DFT results

| crystal | symmetry | case | functional | remark | result | measured |
|---|---|---|---|---|---|---|
| monoclinic gallium sesquisulfide | #9 | - | LDA | - | highest phonon at Γ with LO-TO splitting 424 cm⁻¹ | Ga2S3 (γ, F-43m): zone-centre LO phonon 10.8 THz (298 K, infrared reflectivity) |
| Hg3Te4Tl2 | #15 | on the r2SCAN+rVV10 structure | an optimally tuned hybrid with spin-orbit coupling | - | theoretical band gap 1.13 eV | optical gap 0.9 eV (at an unstated temperature) |
| bismuth telluride chloride | #186 | - | r2SCAN0 | - | formation energy -0.68 eV/atom | formation enthalpy -165 kJ/mol (give or take 0.023, at 298 K, from vapour pressures) |
| antifluorite diberyllium boride | #225 | - | r2SCAN | - | bulk modulus 147 GPa | bulk modulus 124 GPa (298 K, adiabatic) |
| hexagonal lanthanum(III) oxide | #164 | - | r2SCANh | - | bulk modulus 124 GPa | bulk modulus 113 GPa (A-type hexagonal) |
| AlCTi2 MAX phase | - | - | PBE0 | - | bulk modulus 153 GPa | bulk modulus 144 GPa (MAX phase) |
| cerium mononitride | #225 | on the r2SCAN structure | HSE06 | - | theoretical band gap 0.00 eV | band gap 0 eV (a metal, no gap) |
| TiFe | Pm-3m | - | AM05 | - | volume 12.4 Å³/atom | volume 13.18 Å³/atom (diffraction) |
| rhodium triantimonide | #204 | - | rev-vdW-DF2 | - | elastic constant C33 178 GPa; elastic constant C44 45.9 GPa; elastic constant C66 45.9 GPa | - |
| stannite Cu2CdSnSe4 | I-42m | - | HSE06, corrected for spin-orbit coupling | - | theoretical least direct gap 0.62 eV | band gap 0.9 eV |
| K4Nb2S11 | #29 | on the r2SCAN+rVV10 structure | HISS | - | theoretical least direct gap 2.68 eV | - |
| NaP2S6Yb | #2 | - | BLYP | - | lattice constant a 7.192 Å; lattice constant b 7.400 Å; lattice constant c 9.781 Å; cell angle α 85.48 degrees; cell angle β 86.15 degrees; cell angle γ 87.39 degrees | - |
| hcp gadolinium metal | #194 | - | r2SCAN, Reuss's bound at 300 K | - | bulk modulus 37 GPa | bulk modulus 38.3 GPa (298 K, isothermal) |
| Ba2In2Se5 | Pbca | - | PBE+D3 | - | volume 30.4 Å³/atom | volume 30.57 Å³/atom (diffraction) |
| BaMgF4 | Cmc21 | - | revPBE+D3 | - | electronic permittivity 2.26 | - |
| LiYF4 | I41/a | - | PBEsol | without LO-TO splitting | highest zone-center phonon 453 cm-1 | highest zone-centre phonon 447 cm⁻¹ (Raman) |
| MgCu2-type V2Zr | - | - | r2SCAN+D3 | - | spin moment of V 1.05 μB | - |
| calcium tin oxide | #62 | - | optB88-vdW | - | volume 12.6 Å³/atom | volume 12.42 Å³/atom (diffraction) |
| A15 trichromium silicide | - | - | AM05 | - | formation energy -0.43 eV/atom | formation enthalpy -30 kcal/mol (298 K) |
| potassium lead chloride | #14 | - | PBE0 | it relaxed far from the starting structure; the highest polar mode's | TO phonon at Γ 214 cm⁻¹ | - |
| covellite cupric sulfide | - | - | LAK | - | formation energy -0.34 eV/atom | formation enthalpy -53.1 kJ/mol (covellite, 298.15 K) |
| calomel (dimercury dichloride) | - | - | rev-vdW-DF2 | - | lattice constant a 4.496 Å; lattice constant c 11.026 Å | a = 4.46, c = 10.91 Å (HgCl type) |
| NaBO2 | R-3c | - | HSE06+D3 | - | theoretical band gap 6.15 eV | - |
| Ba2ZnWO6 | Fm-3m | - | HSEsol | - | static dielectric constant 30.4 | static permittivity 29.1 (ceramic, at 6.8 GHz, sintered at 1330 C) |
| Sc5Sn3 | #193 | - | vdW-DF3-opt2 | - | formation energy -0.72 eV/atom | - |
| barium titanium germanate | #35 | - | r2SCAN+D3 | - | volume 15.7 Å³/atom | volume 15.61 Å³/atom (diffraction) |
| manganese(II) metasilicate clinopyroxene | - | - | optB88-vdW, Reuss's bound, as under hydrostatic pressure | - | bulk modulus 72 GPa | bulk modulus 102 GPa (clinopyroxene P21/c) |
| samarium(III) oxide | #12 | - | vdW-DF-cx | - | formation energy -3.54 eV/atom | formation enthalpy -437.9 kcal/mol (monoclinic, 298 K) |
| ErAG garnet | - | - | HSEsol | 4f levels left out | theoretical least direct gap 6.37 eV | - |
| Heusler Co2SnTi | #225 | - | BLYP | - | spin moment of Co 1.07 μB; spin moment of Ti 0.05 μB | ordered moment 1.03 μB (for Co, Moment per Co) |
| hexagonal GaMnPt | - | - | PBEsol | - | formation energy -0.39 eV/atom | - |
| rock-salt calcium monotelluride | #225 | - | r2SCANh | - | lattice constant a 6.381 Å | a = 6.358 Å (cubic) |